orthorhombic LaSO (Cmce), +0.75% uniaxial strain parallel to [100]; MACE-MPA-0 (machine-learned potential) (remark: without LO-TO splitting); top zone-centre optical mode: 468 cm-1 [lab value: unstrained LaSO (Cmce): highest zone-centre phonon 498 cm⁻¹ (powder, Raman)]
MgSiO3 (R3c), -0.8% uniaxial strain along [1-100]; rigid-ion Morse (force field) (remark: without LO-TO splitting); top zone-centre optical mode: 952 cm-1 [lab value: unstrained MgSiO3 (R-3): highest zone-centre phonon 802 cm⁻¹ (powder, 293 K, Raman spectroscopy)]
orthorhombic TiGe₃O₈ (Cmmm), at the lattice parameters of TiSi₃O₈; GGA-PBEsol (remark: without LO-TO splitting); top zone-centre optical mode: 977 cm-1
orthorhombic ordered Ga₀.₅Al₀.₅P₀.₇₅As₀.₂₅ (Amm2), +2.4% uniaxial strain parallel to [010]; GGA-PBE (remark: without LO-TO splitting); top zone-centre optical mode: 410 cm-1
rhombohedral Sb (R-3m), +2% biaxial strain in the (0001) plane, other dimensions held; DFT-LDA (remark: without LO-TO splitting); top zone-centre optical mode: 143 cm-1 [lab value: unstrained Sb (R-3m): highest zone-centre phonon 150.8 cm⁻¹ (single crystal, 290 K, femtosecond pump-probe reflectivity)]
tetragonal Sr₂SnTiO₆ (P4mm); GGA-PBE (remark: without LO-TO splitting); top zone-centre optical mode: 764 cm-1
AuNi3Ag2Sn2 (Pmm2); SevenNet-l3i5 (machine-learned potential) (remark: without LO-TO splitting); top zone-centre optical mode: 188 cm-1
orthorhombic nickel monosilicide (NiSi) (Pmmn); r²SCAN (remark: without LO-TO splitting); top zone-centre optical mode: 424 cm-1 [lab value: NiSi (Pnma): highest zone-centre phonon 398 cm⁻¹ (film, Raman scattering at room temperature)]
cubic germanium disulphide (GeS₂) (Pa3̄); GGA-PBE (remark: without LO-TO splitting); top zone-centre optical mode: 271 cm-1
L10 NiCu, (001) biaxial strain, ε = -0.8%; GGA-PBEsol (remark: without LO-TO splitting); top zone-centre optical mode: 290 cm-1
tetragonal FeCoNi (I4mm); EAM (force field) (remark: without LO-TO splitting); top zone-centre optical mode: 273 cm-1
rhombohedral ordered Al₀.₅In₀.₅N (R3̄m); MACE-MPA-0 (machine-learned potential) (remark: without LO-TO splitting); top zone-centre optical mode: 614 cm-1